Simulation summary

GdNbO4 in C2/c / HSE06 / calculated maximum gap around the Fermi energy 5.059 eV / calculated highest occupied to lowest unoccupied eigenvalue gap 5.059 eV / highest spin moment of any atom 6.843 μB [observed: band gap 4.93 eV (monoclinic fergusonite, powder, UV-vis diffuse reflectance)]
Sc5ZrIn4 in P4/mmm / HSE06 (remark: doubtful: it includes the strain energy of another functional's geometry) / E_f -0.42 eV atom⁻¹
Cd2SnSe4 in I-42m, Zn substituting for Cd, 1 in 10 / HSE06 / calculated maximum gap around the Fermi energy 2.114 eV / calculated highest occupied to lowest unoccupied eigenvalue gap 2.114 eV
GdPt2Ge2 in P4/nmm, (100) surface, 4.3 Å film / HSE06 / calculated electronic band gap 0.00 eV